First-principles data

Compound, Symmetry, System, Theory, Theoretical VBM–CBM gap [eV], experiment
SnSi5C6, "Pm, #6", -, GFN1-xTB (tight binding), 1.69, -
Nb3S5Se, -, sheet, PW91, 0.00, -
CuZnGaSb2, "Pmmm, #47", -, DFT (PBE), 0.00, -
TaNbSb2O10, "Pm, #6", -, PBE0@PBE, 3.82, -
InBNAs, R3m, on the lattice of InBNP, DFT (PBE), 0.00, -
SiGe7, "Amm2, #38", +2.4% shear strain between [100] and [010], DFT (PBE), 0.00, -
Al2B2N3P, "Cm, #8", -, DFT-LDA, 0.00, -
BiNbC2, "R3m, #160", on the lattice of BiVC2, r2SCAN+rVV10, 0.40, -
CrFeBP, "Pmn21, #31", -, r2SCAN meta-GGA, 0.00, -
MoMnO4, "Cmmm, #65", -, rSCAN, 0.00, -
GaAl3N4, Cm, -, DFT (PBEsol), 3.46, "Al0.75Ga0.25N (alloy, wurtzite, P63mc): band gap 5.25 eV (film, 300 K, deep-UV photoluminescence)"
orthorhombic lanthanum scandium oxide, -, -, DFT (PBE), 4.03, band gap 6.0 eV (onset of optical conductivity)
W2Se3Te, -, sheet, HSE06 hybrid DFT, 1.85, -
ferroselite (iron diselenide), -, -, HSE06 hybrid DFT, 1.62, band gap 0.9 eV
IrCo6, "Cmcm, #63", -, vdW-DF-cx, 0.00, -
Ca2CuFeO4, "P4/mmm, #123", +1.2% biaxial strain in the (001) plane, PBE+rVV10L, 0.00, -
WV2MoO10, "P-4, #81", "+2% uniaxial strain along [100], other dimensions held", HSE06 hybrid DFT, 2.64, -
PtCu, "P3m1, #156", -, DFT (PBE), 0.00, -
fluorite cadmium difluoride, "Fm-3m, #225", -, DFT (PBEsol), 2.71, band gap 8.0 eV (approximate value)
Na2MoO4, Fd-3m, -, HSE06@PBE, 6.30, "optical gap 4.57 eV (absorption edge from [F(R)hv]^2 plot, UV-Vis diffuse reflectance)"
L12 Ni3Mn, "Pm-3m, #221", -, MS2, 0.00, "band gap 0 eV (ordered fcc, metallic, no gap)"
ε-indium(II) selenide, "P-6m2, #187", +1% biaxial strain in the (0001) plane, DFT-LDA, 0.00, "unstrained InSe (P-6m2): band gap 1.31 eV (4 K, near-band-edge photoluminescence peak)"
Co3NiSi4, "R3, #146", on the lattice of Co3PtSi4, WC, 0.00, -
Cs4PbSnSe6, "Cm, #8", -, HSE06@PBE, 1.88, -
TiSnS2Se2, "P-6m2, #187", at 6 GPa, r2SCAN+rVV10, 0.00, -
In2AsSb, "Pmn21, #31", -, RPBE, 0.00, "InAs0.50Sb0.50 (alloy, zinc blende, F-43m): band gap 0.11 eV (film, 5 K, magneto-infrared transmission)"
rutile hafnium(IV) oxide, -, -3% uniaxial strain along [100], HSE06 hybrid DFT, 5.73, HfO2 (phase not stated): band gap 6.0 eV (gate dielectric)
silicon(IV) oxide, "Pna21, #33", +1.2% uniaxial strain along [001], HSE06 hybrid DFT, 7.46, unstrained SiO2 (phase not stated): band gap 9.0 eV (300 K)
Sc2Ge2Te5, "P-3m1, #164", at 2 GPa, rev-vdW-DF2, 0.47, -
NaLiGe2Ta2O10, "C2, #5", at 4 GPa, HSE06@PBE, 5.40, -
HfPtS4, "P2/m, #10", -0.75% biaxial strain in the (100) plane, PBE+D3(BJ), 0.65, -
MgZnCl4, P-4m2, "+2% uniaxial strain along [110], other dimensions held", r2SCAN+D3(BJ), 4.77, -